DFT results

## ordered LiCl₀.₅I₀.₅ (I4̄2d)
r2SCAN results
mean atomic volume: 26.2 A^3/atom

## wurtzite CdSe (P63mc)
PET-MAD-S 1.6+D3(BJ) (machine-learned potential) results
mean atomic volume: 28.3 A^3/atom
expt.: volume = 28.05 Å³/atom (diffraction)